r2SCAN run on AlBN2 in #31, biaxial ε∥ = +2%, (100) plane finished: longest N bond length in the first coordination shell = 1.904 Å, lattice strain perpendicular to the (100) planes = -0.887 %
r2SCAN run on Hf2CS MAX phase in #194 finished: cell volume per atom = 14.9 A^3/atom
PET-MAD-S 1.6 (machine-learned potential) run on MoWAu8 in #65 finished: bulk modulus = 130 GPa
PBEsol run on MgY2Rh2 in #71 (remark: without LO-TO splitting) finished: highest Γ-point phonon frequency = 322 cm^-1
r2SCAN run on Zr2Ge in #129 finished: cell volume per atom = 20.2 A^3/atom
rev-vdW-DF2 run on SnSi5C6 in #156 (remark: doubtful: it includes the strain energy of another functional's geometry) finished: formation energy = -0.01 eV/atom
HSE12s run on CsAgBr2 in R-3m finished: calculated Eg (direct) = 3.890 eV
optB86b-vdW run on MgTi2C in #160 (remark: doubtful: it includes the strain energy of another functional's geometry) finished: formation energy = -0.51 eV/atom
rVV10 run on MoWSe2Te2 in #187 finished: VRH shear modulus G = 30.15 GPa, VRH-averaged elastic modulus E = 74.08 GPa, elastic tensor component C11 = 142.8 GPa, elastic tensor component C12 = 33.55 GPa, elastic tensor component C13 = 14.05 GPa
PBEsol run on BaCa in #65 finished: DOS within ~0.2 eV of EF = 1.200 states/eV per atom, mean magnitude of the group velocity on the Fermi surface = 3.035 10⁵ m/s, direction-averaged Drude plasma frequency = 2.756 eV
r2SCAN run on MgCd2Se3 in #36, under biaxial strain of +2% in the (001) plane, other dimensions fixed (remark: without LO-TO splitting) finished: highest Γ-point phonon frequency = 262 cm^-1
r2SCAN run on Ga4NP2As in #8, biaxial ε∥ = -1.2%, (001) plane finished: cell volume per atom = 18.0 A^3/atom
HISS run on Cd6Se3Te2S in P31m finished: longitudinal wave speed cL in a polycrystal = 3.654 km/s, S-wave velocity of the polycrystalline material = 1.755 km/s, Debye temperature (elastic) = 189.4 K
PET-OMAD-S (machine-learned potential) run on WC-type ZrSe in P-6m2 finished: elastic tensor component C44 = 117.3 GPa, ν (Hill average) = 0.234, longitudinal wave speed cL in a polycrystal = 5.556 km/s, S-wave velocity of the polycrystalline material = 3.275 km/s, Debye temperature (elastic) = 401.8 K
HSE06 run on Ta3Ru in #225 finished: calculated electronic band gap = 0.00 eV
LDA run on TiAl in #227 finished: net spin moment = 0.24 μ_B/atom
HISS+SOC run on Mg4RhAg in P4/mmm finished: lowest zone-center optical phonon frequency (negative if imaginary) = 64.39 cm^-1
PBEsol run on Sr9P5N in Cm finished: cell volume per atom = 29.6 A^3/atom
r2SCAN+D3(BJ) run on SiSTe in #14 finished: average distance d_avg from Si to the 2 nearest atoms = 2.145 Å
r2SCAN run on B4N2PAs in #160, ε_[0001] = -1%, uniaxial finished: calculated Eg (direct) = 0.910 eV
HISS run on WRuNi2 in #123 finished: cell volume per atom = 12.2 A^3/atom
mBEEF run on Rb2TlPO4 in #44 finished: calculated Eg (direct) = 4.187 eV
r2SCAN run on BaPdZn2 in #166, under biaxial strain of +3.6% in the (0001) plane, other dimensions fixed finished: DOS within ~0.2 eV of EF = 0.529 states/eV per atom, mean magnitude of the group velocity on the Fermi surface = 5.483 10⁵ m/s, E(ε) − E(0) = 29.13 meV/atom, half-trace of the in-plane stress tensor (compression negative) = 4.961 GPa
GW (G0W0@r2SCAN) run on VBr2 in #164 finished: calculated electronic band gap = 3.70 eV
WC run on KNa2Hg3SbP in R3m, on the lattice of KNa2Au3SbP finished: DOS within ~0.2 eV of EF = 0.625 states/eV per atom
r2SCAN run on YGa2Ge2 in #164 finished: electron-phonon resistivity at 300 K = 24.3 uOhm cm
LDA run on MgSn2S3 in Immm (remark: doubtful: it includes the strain energy of another functional's geometry) finished: formation energy = -0.81 eV/atom
vdW-DF run on CoIr3Sb4TeSe3 in #146 (remark: doubtful: it includes the strain energy of another functional's geometry) finished: formation energy = -0.10 eV/atom
HSE06 run on rutile SnO2 in #136 finished: calculated electronic band gap = 2.80 eV; vs measured: band gap 3.8 eV (rutile, powder, UV-vis-NIR diffuse reflectance)
r2SCAN run on CuCd2GaTe4 in #82 finished: cell volume per atom = 31.0 A^3/atom
PET-OMat-S (machine-learned potential) run on LiYTe2 in P-3m1 finished: elastic tensor component C44 = 16.54 GPa, ν (Hill average) = 0.225, longitudinal wave speed cL in a polycrystal = 3.325 km/s, S-wave velocity of the polycrystalline material = 1.981 km/s, Debye temperature (elastic) = 213.1 K
HSEsol+SOC run on TaCu5 in #123 finished: DOS within ~0.2 eV of EF = 0.441 states/eV per atom